Compound, Space group, System, Method, Remark, Result, experiment
AgAl, "P-3m1, No. 164", -, PET-OMat-S (machine-learned potential), -, volume 17 Å³ per atom, AgAl (R-3m): volume 17.18 Å³/atom (diffraction)
Ag6ZnIn, P4/mmm, "neutral Zn-on-In antisite, 32-atom cell, from the pure elements", PBE, -, defect formation energy 0.1 eV, -
(010) Ca₂PbO₄ surface, "Pbam, No. 55", 14.9 Å thick film, PBE, -, CBM depth below vacuum 3.6 eV, -
MnBi₂Te₄, -, "germanium at the manganese position (Ge_Mn) in a sheet, 1 out of 4", PBE, -, a-axis length 4.341 Å; out-of-plane distance between the outermost atoms 10.91 Å; average distance from the impurity site to the 6 nearest atoms 2.998 Å; relative change in area per atom 0.382 %, -
Al₄N₃P, "P3m1, No. 156", "carbon at the nitrogen position (C_N) (site 3 of 3), x_C = 8.33%", PBEsol, -, a-axis length 3.256 Å; unit cell dimension c 10.88 Å; average distance from the impurity site to the 4 nearest atoms 1.951 Å; change in cell volume per atom -0.024 %, -
(100) MoGe₂ surface, "Pnma, No. 62", 12.6 Å thick film, LDA, doubtful: it includes the strain energy of another functional's geometry, surface energy γ 2.1 J/m², -
SrCu₂As₂, "I4/mmm, No. 139", -, PBEsol, -, N(E) within ~0.2 eV of E_F 0.392 states/eV per atom, -
RbLaSi4, C2221, -, PBEsol, -, E_f -0.2 eV per atom, -
YLuB₄C₄, "P4/m, No. 83", "neutral vacant carbon site (Va_C), 40-atom cell, μ_i = μ_i(pure element)", r²SCAN+rVV10, doubtful: it includes the strain energy of another functional's geometry, defect formation energy 3.6 eV, -
WGe₂SiO₈, "Cmm2, No. 35", "neutral vacant oxygen site (Va_O) (site 3 of 4), 24-atom supercell", PBEsol, -, average outward relaxation of the first-neighbor shell around the defect 0.025 Å; displacement d_max of the most displaced host atom 0.599 Å, -
Pd₂Cd₃HgAl₂, "Pm, No. 6", -, PBE, -, N(E) within ~0.4 eV of E_F 0.326 states/eV per atom, -
α-quartz GeO2, P3121, "(0001) surface, 5.6 Å film", PET-OMat-S+D3(BJ) (machine-learned potential), -, surface energy γ 1.7 J/m², -
MgZn₃Sn₂O₈, "Pm, No. 6", -, MACE-MPA-0 (machine-learned potential), -, volume 12 Å³ per atom, -
ZrGe, -, "film, in (10-10) orientation,, thickness of about 10 Å, with substitution of the outermost Ge by Si", PW91, -, calculated E_g 0.0 eV, -
InAlO₃, "R-3c, No. 167", -, PBEsol, -, mean electronic dielectric constant ε_∞ 4.537; mean long-wavelength refractive index 2.130; optical anisotropy Δn (n_e − n_o) -0.031, -
cotunnite (PbCl2), Pnma, "(010) surface, 4.5 Å film", r2SCAN, -, surface energy γ 0.1 J/m², -